{"compound": "ZrMo2O8", "space_group": "C2/m", "system": "+2.25% shear, axes [100] and [010]", "method": "rVV10", "strain energy [meV atom⁻¹]": 0.956, "shear component of the stress tensor [GPa]": 0.897}
{"compound": "Mg3Cu2Se5", "space_group": "R-3m", "method": "DFT-PBEsol", "E_form [eV atom⁻¹]": -0.67}
{"compound": "Mg2Zn4TeSSe4", "space_group": "C2/m", "method": "DFT (LDA)", "DOS within ~0.4 eV of EF [states/eV per atom]": 0.286}
{"compound": "AgBO2", "space_group": "C2/c", "method": "DFT (LDA)", "hole effective mass (harmonic mean over directions) [m₀]": 2.023, "modulus of rigidity (Hill average) [GPa]": 34.17, "E_VRH [GPa]": 93.03, "Hill-averaged Poisson ratio": 0.361, "longitudinal sound velocity vl (polycrystalline) [km s⁻¹]": 5.366}
{"compound": "CsGaTe2", "space_group": "C2/c", "method": "DFT-HSE06", "calculated band-gap energy [eV]": 2.11}
{"compound": "NaInZrF6", "space_group": "P312", "method": "MS-B86bl", "volume [Å^3/atom]": 20.4}
{"compound": "ScInAlN3", "space_group": "P-3m1", "method": "r2SCAN+SOC", "hole effective mass (harmonic mean over directions) [m₀]": 0.633}
{"compound": "Ga3InP3Sb", "space_group": "Amm2", "method": "DFT-HSE06", "volume [Å^3/atom]": 23.7}
{"compound": "β-BeO", "method": "N12", "calculated minimum direct energy gap [eV]": 7.636, "measured": "BeO (wurtzite, P63mc): band gap 10.6 eV"}
{"compound": "HfTa2S4Se2", "space_group": "P-3m1", "method": "rVV10", "lowest zone-center optical phonon frequency (negative if imaginary) [cm⁻¹]": 20.16}
{"compound": "CuAu-ordered CuAlSe2", "space_group": "P-4m2", "method": "SCAN+rVV10", "volume [Å^3/atom]": 21.3, "measured": "CuAlSe2 (I-42d): volume 21.54 Å³/atom (diffraction)"}
{"compound": "Sc2ZnSnO6", "space_group": "R3", "system": "-1% uniaxial strain along [0001]", "method": "DD-r2SCANH", "calculated band-gap energy [eV]": 5.88}
{"compound": "CsRbCaI4", "space_group": "I4mm", "method": "DFT-PBEsol", "volume [Å^3/atom]": 48.2}
{"compound": "Mn3Si4", "space_group": "I4/mmm", "method": "DFT-PBEsol", "remark": "without LO-TO splitting", "maximum zone-center phonon frequency (no LO-TO splitting) [cm⁻¹]": 481}
{"compound": "B2PSb", "space_group": "R3m", "method": "SevenNet-l3i5+D3(BJ) (machine-learned potential)", "lowest zone-center optical phonon frequency (negative if imaginary) [cm⁻¹]": 78.39}
{"compound": "TiRu7", "space_group": "P-6m2", "method": "optB86b-vdW", "DOS within ~0.2 eV of EF [states/eV per atom]": 1.000}
{"compound": "IrNiPb4", "space_group": "P4/mmm", "method": "DFT-r2SCAN", "lowest zone-center optical phonon frequency (negative if imaginary) [cm⁻¹]": 32.05}
{"compound": "gittinsite (CaZrSi2O7)", "method": "r2SCAN+D3(BJ)", "remark": "without LO-TO splitting", "maximum zone-center phonon frequency (no LO-TO splitting) [cm⁻¹]": 1045}
{"compound": "CdIn2SiO6", "space_group": "R3", "system": "ε_biax = +0.75% in the (0001) plane", "method": "DFT-r2SCAN", "perpendicular strain ε⊥ along the (0001) normal [%]": -0.627}
{"compound": "Cd3Hg2Se5", "space_group": "R3m", "method": "PET-OMat-S (machine-learned potential)", "remark": "without LO-TO splitting", "maximum zone-center phonon frequency (no LO-TO splitting) [cm⁻¹]": 178}
{"compound": "MgCd4O5", "space_group": "I4/m", "method": "DFT-PBEsol", "B0 [GPa]": 146}
{"compound": "InAl5N4As2", "space_group": "R3", "system": "under biaxial strain of +2.4% in the (0001) plane, other dimensions fixed", "method": "DFT-HSE06", "calculated band-gap energy [eV]": 1.45}
{"compound": "BaAl2Si2O8", "space_group": "P-3", "method": "WC", "calculated band-gap energy [eV]": 5.05}
{"compound": "Zn2SnGeO6", "space_group": "R3", "method": "GW (G₀W₀@PBEsol)", "calculated minimum direct energy gap [eV]": 3.823}
{"compound": "LaAlWO6", "space_group": "P312", "method": "AM05", "CBM effective mass [m₀]": 1.17}
{"compound": "HgGa4P4Se", "space_group": "R3m", "system": "+1.5% biaxial strain in the (0001) plane", "method": "PET-MAD-S 1.6 (machine-learned potential)", "volume [Å^3/atom]": 22.2}
{"compound": "Zr8Co2NiPd", "space_group": "P422", "method": "DFT-HSE06", "volume [Å^3/atom]": 18.6}
{"compound": "TiCr2CN2", "space_group": "P3m1", "method": "DFT-r2SCAN", "lowest zone-center optical phonon frequency (negative if imaginary) [cm⁻¹]": 205.9}
{"compound": "Al4Te3SeAt4", "space_group": "P1", "system": "at a pressure of 1 GPa", "method": "HSE06+D3", "calculated band-gap energy [eV]": 1.92}
{"compound": "Al4P3As", "space_group": "I-42m", "system": "uniaxially strained by +1.2% along [001]", "method": "DFT-PBEsol", "volume [Å^3/atom]": 21.1}
{"compound": "NbSe", "space_group": "P-6m2", "system": "constrained to the NbS lattice", "method": "DFT-r2SCAN", "remark": "without LO-TO splitting", "maximum zone-center phonon frequency (no LO-TO splitting) [cm⁻¹]": 346}
{"compound": "CaTl2Br4", "space_group": "C2/m", "method": "DFT (LDA)", "remark": "doubtful: it includes the strain energy of another functional's geometry", "E_form [eV atom⁻¹]": -1.55}